Al3P2Sb (space group P3m1) / DFT-HSE06 / calculated bandgap energy: 0.8 eV
GaSc₃O₆ (space group R3, rhombohedral) / DFT-PBE / calculated bandgap energy: 4.3 eV
SnSiO4 (space group Cmmm), +4.5% shear strain between [100] and [010] / HSE06@PBE / calculated bandgap energy: 4.1 eV
wurtzite MgTe (space group P63mc) / B3LYP / calculated bandgap energy: 3.8 eV; vs expt.: band gap 3.49 eV (β, wurtzite, direct)
SnGe3 (space group P3m1), -1.2% uniaxial strain along [0001] / HSEsol (remark: doubtful: the step to a band edge, which was taken from another method's bands, may not hold here) / calculated bandgap energy: 0.0 eV
LaAlO3 (space group P3m1) / HSEsol / calculated bandgap energy: 3.4 eV; vs expt.: LaAlO3 (perovskite, R-3c): band gap 5.6 eV
2H-copper gallium oxide (space group P6₃/mmc, hexagonal), (0001) plane strained biaxially by +2%, remaining dimensions unchanged / DFT (LDA) / calculated bandgap energy: 0.5 eV; vs expt.: CuGaO2 (Pna21): optical gap 1.47 eV (at an unstated temperature, by diffuse reflectance, on a powder)
MoZnSr₂O₆ (space group Fm3̄m, cubic), -2% uniaxial deformation along [001] / HSE03 / calculated bandgap energy: 3.1 eV; vs expt.: unstrained MoZnSr2O6 (I4/m): band gap 2.7 eV (powder, diffuse reflectance)
MnRh2O4 (space group Fd-3m), +6.75% shear strain between [001] and [110] / DFT-PBEsol / calculated bandgap energy: 0.6 eV
HfNiLi₂S₄ (space group P2/m, monoclinic), at the lattice parameters of Li₂NiTiS₄ / DFT-PBEsol / calculated bandgap energy: 0.0 eV
ScAlN2 (space group C2/m), +3% biaxial strain in the (001) plane, other dimensions held / DFT-HSE06 / calculated bandgap energy: 1.9 eV
Zn₂SeTe (space group P3m1, trigonal) / r²SCANh / calculated bandgap energy: 1.5 eV; vs expt.: ZnSe0.5Te0.5 (alloy, F-43m): band gap 2.3 eV
Mo2SSeTe2 (space group P3m1), -2% biaxial strain in the (0001) plane / DFT (LDA) (remark: doubtful: the gap is so narrow that the bands may be crossed or inverted) / calculated bandgap energy: 0.1 eV
La2PdO4 (space group Fmmm), on the lattice of La2NiO4 / DFT-PBE / calculated bandgap energy: 0.0 eV
InYN₂ (space group P4/nmm, tetragonal) / DFT-r2SCAN / calculated bandgap energy: 1.1 eV
Hf3ZrSe8 (space group C2/m), -2% biaxial strain in the (100) plane / DFT-HSE06 / calculated bandgap energy: 0.8 eV